{"compound": "celestine (SrSO4)", "space_group": "Pnma", "method": "DFT-PBEsol", "theoretical band gap [eV]": 6.06}
{"compound": "wolframite InTaO4", "space_group": "#13", "system": "structure relaxed at the r²SCAN level", "method": "CAM-B3LYP", "theoretical band gap [eV]": 8.49}
{"compound": "LaNiO2", "space_group": "#123", "method": "r2SCAN+D3", "theoretical band gap [eV]": 0.00}
{"compound": "CdI2-type FeI2", "method": "BLYP", "remark": "it relaxed far from the starting structure", "theoretical band gap [eV]": 0.00}
{"compound": "blue vitriol (CuSO4·5H2O)", "system": "lattice parameters and atomic positions from r2SCAN+rVV10", "method": "TASK", "theoretical band gap [eV]": 1.57}
{"compound": "orthorhombic GeS2", "space_group": "Fdd2", "method": "PBE0", "remark": "it relaxed far from the starting structure", "theoretical band gap [eV]": 4.28, "experiment": "GeS2 (amorphous): optical gap = 3.2 eV (298 K, approximate)"}
{"compound": "CdI2-type CoBr2", "method": "HSEsol", "theoretical band gap [eV]": 3.35, "experiment": "CoBr2 (P-3m1): band gap = 3.0 eV (film, 1 layer, scanning tunnelling spectroscopy)"}
{"compound": "stannite Cu2ZnGeSe4", "space_group": "#121", "method": "optB88-vdW", "theoretical band gap [eV]": 0.00, "experiment": "Cu2ZnGeSe4 (tetragonal): band gap = 1.63 eV"}
{"compound": "Ba4Ge3S9Cl2", "space_group": "#173", "system": "lattice parameters and atomic positions from r2SCAN+rVV10", "method": "HISS", "theoretical band gap [eV]": 4.30, "experiment": "band gap = 2.91 eV (hexagonal)"}
{"compound": "RbPb2Br5", "space_group": "#140", "method": "r2SCAN+rVV10, corrected for spin-orbit coupling", "theoretical band gap [eV]": 2.75, "experiment": "optical gap = 3.42 eV (polarized optical absorption edge)"}
{"compound": "Eu2O2(SO4)", "space_group": "C2/c", "method": "DFT-HSE06", "theoretical band gap [eV]": 3.00}
{"compound": "LiGaS2", "space_group": "Pna21", "method": "r2SCAN+D4", "theoretical band gap [eV]": 3.71, "experiment": "band gap = 4.15 eV"}
{"compound": "ZnTe", "system": "lattice parameters and atomic positions from r2SCAN+rVV10", "method": "HISS", "theoretical band gap [eV]": 2.70, "experiment": "band gap = 2.28 eV (cubic, 300 K, direct)"}
{"compound": "pyrite FeS2", "space_group": "Pa-3", "method": "vdW-DF3-opt2", "theoretical band gap [eV]": 0.33}
{"compound": "RbPSe6", "space_group": "Pca21", "system": "on the r2SCAN+rVV10 structure", "method": "an optimally tuned hybrid with spin-orbit coupling", "theoretical band gap [eV]": 3.05}
{"compound": "RbTbSe2", "space_group": "R-3m", "system": "on the r2SCAN+rVV10 structure", "method": "r2SCANh", "remark": "4f levels left out", "theoretical band gap [eV]": 2.79}
{"compound": "distorted inverse spinel LiCuVO4", "method": "r2SCANh", "theoretical band gap [eV]": 2.52, "experiment": "optical gap = 2.15 eV (single crystal, along b, ellipsometry on cooling)"}
{"compound": "elpasolite Cs2AgBiBr6", "method": "HSE06+D3", "theoretical band gap [eV]": 2.08, "experiment": "band gap = 2.19 eV (elpasolite (double perovskite), powder, indirect)"}
{"compound": "Tl3TaS4", "space_group": "#217", "method": "rVV10", "theoretical band gap [eV]": 2.38, "experiment": "band gap = 2.6 eV"}
{"compound": "NaYTe4O10", "space_group": "#133", "system": "structure relaxed at the r²SCAN level", "method": "PBEsol with its own U and V", "theoretical band gap [eV]": 3.21}
{"compound": "B3 BeS", "system": "structure relaxed at the r²SCAN level", "method": "G₀W₀@r2SCAN", "theoretical band gap [eV]": 4.93, "experiment": "band gap = 5.5 eV"}
{"compound": "hexagonal YAlO3", "space_group": "#194", "system": "structure relaxed at the r²SCAN level", "method": "G₀W₀@r2SCAN", "theoretical band gap [eV]": 6.19}
{"compound": "Cs4Ge(P2Se6)2", "space_group": "#29", "method": "r2SCAN0", "theoretical band gap [eV]": 3.33, "experiment": "Cs4Ge(P2Se6)2 (orthorhombic): band gap = 2.0 eV"}
{"compound": "Na2In2GeS6", "space_group": "#9", "method": "DFT-PBE", "theoretical band gap [eV]": 2.23, "experiment": "band gap = 3.17 eV (powder, 298 K, UV-vis diffuse reflectance)"}